We ran rMS-RPBEl on OsS2I12 (C2/m) and found that its maximum site-projected spin moment is 1.244 μ_B.

When CoAl (cobalt monoaluminide) (P213, No. 198) (at the lattice parameters of PtAl) is calculated with HSE06, the maximum site-projected spin moment is 1.735 μ_B.

We ran r²SCAN on Rh2FeSe4 (P-1, No. 2) and found that its maximum site-projected spin moment is 3.295 μ_B.

We ran ωB97X on NpLi4O5 (I4/m, No. 87) and found that its maximum site-projected spin moment is 1.207 μ_B.

When MnSrNa2P2O8 (P-3m1, No. 164) is calculated with r²SCAN, the maximum site-projected spin moment is 4.561 μ_B.

In experiments on MnLa2BaS5 (I4/mcm), the ordered moment is 4.21 μB (for Mn, 7 K, powder neutron diffraction). We ran GGA-PBEsol on MnLa2BaS5 (I4/mcm, No. 140) (ferromagnetic (101) sheets with alternating magnetization) and found that its maximum site-projected spin moment is 3.801 μ_B and its energy referenced to the solution from a ferromagnetic initial guess is -76.14 meV per Mn atom.

We ran r²SCAN on CoAg2SiTe4 (I-42m, No. 121) ((001) plane strained biaxially by +1.6%) and found that its maximum site-projected spin moment is 2.325 μ_B, its strain energy is 2.234 meV/atom and its average in-plane stress (σ_xx + σ_yy)/2 (tensile > 0) is 0.793 GPa.

We ran N12 on MnK2Cl4Br2 (I4/mmm, No. 139) and found that its maximum site-projected spin moment is 2.764 μ_B, its magneto-crystalline anisotropy energy per atom (positive values indicate an easy axis) is -0.059 meV/atom, its magnetocrystalline anisotropy energy per unit volume (positive values favor an easy axis) is -0.347 MJ/m³ and its orbital magnetic moment of the most magnetic element is -0.004 μ_B.

When K3CeP2S8 (P21/c) is calculated with LDA, the maximum site-projected spin moment is 0.881 μ_B.

We ran BEEF-vdW on OsLu2LiO6 (P21/c, No. 14) and found that its maximum site-projected spin moment is 2.021 μ_B.

We ran GGA-PBEsol on RhBaAsO6 (P-31c, No. 163) and found that its maximum site-projected spin moment is 0.986 μ_B.

We ran LDA on Na2MnSnSe4 (I-4) and found that its maximum site-projected spin moment is 3.876 μ_B.